Simulation summary

Calculations on SrSnTi2Se6 (P4/mmm) with DFT-PBE yield a unit-cell parameter a of 5.008 Å, a unit cell dimension c of 10.00 Å, a ρ of 5.136 g/cm^3, a mean nearest-neighbor separation of 2.705 Å, a smallest first-neighbour distance of strontium of 3.541 Å and a longest Sr bond length in the first coordination shell of 3.585 Å. With GW (G0W0@PBE), we obtain for Al3GaO6 (R3) (at 4 GPa) a theoretical VBM–CBM gap of 7.58 eV. In experiments on Al3GaO6 (alloy, R-3c), the band gap is 7.88 eV (film, XPS energy-loss onset). Calculations on cubic SrSnO3 with DFT-PBE yield a Poisson's ratio from the Hill-averaged bulk and shear moduli of 0.244, a longitudinal sound speed in the polycrystalline material of 6.537 km/s, a polycrystalline transverse sound velocity of 3.804 km/s and a Debye characteristic temperature from elastic data of 523.0 K. With DFT-PBEsol, we obtain for TaVN2 (P-6m2) a VRH shear modulus G of 254.0 GPa, a VRH Young's modulus of 614.0 GPa, a C11 of 645.2 GPa, a C12 of 200.3 GPa, a C13 of 150.5 GPa and a C33 of 887.2 GPa. With DFT (r2SCAN), we obtain for Nb3WO8 (Cmmm) (+1% biaxial strain in the (010) plane) a volume of 11.8 Å3/atom. Calculations on L10 NiFe (P4/mmm) with revPBE yield an average DOS within approximately ±0.2 eV of the Fermi level of 0.639 states/eV per atom, an average Fermi velocity of 4.734 10⁵ m/s, a spin polarization around the Fermi energy of -49.69 % and a maximum spin magnetic moment on a single atom of 2.712 Bohr magnetons. Measurements on NiFe (alloy, Fm-3m) find an ordered moment of 2.6 μB (for Fe, neutron diffuse scattering). With MACE-MPA-0 (machine-learned potential), we obtain for YTiGe (P4/nmm) (+2.4% biaxial strain in the (001) plane, other dimensions held) a strain energy of 14.60 meV/atom and a direction-averaged in-plane stress σip (positive for tension) of 4.429 GPa. With DFT-PBEsol, we obtain for MnFeNiO4 (Imma) (+1.6% uniaxial strain along [100], other dimensions held) an average DOS within approximately ±0.4 eV of the Fermi level of 0.338 states/eV per atom, a spin polarization around the Fermi energy of 74.83 %, a maximum spin magnetic moment on a single atom of 3.177 Bohr magnetons and a stress along the uniaxial loading direction (positive for tension) of 4.194 GPa. With DFT-PBEsol, we obtain for LaAl2Ge2 (P-3m1) (-0.75% biaxial strain in the (0001) plane) a strain component in the direction normal to (0001) of 0.669 %. Calculations on Gd6Cu7Zn16 (I-42m) with PBE+U yield a unit-cell parameter a of 8.919 Å and a unit cell dimension c of 12.61 Å. Calculations on ZnHgSSe (R3m) (-0.5% biaxial strain in the (0001) plane) with PET-OMAD-S+D3(BJ) (machine-learned potential) yield a strain energy of 0.369 meV/atom and a direction-averaged in-plane stress σip (positive for tension) of -0.523 GPa. Calculations on ScTaZnAs (Pmmn) with PET-OMAD-S (machine-learned potential) yield a volume of 18.2 Å3/atom.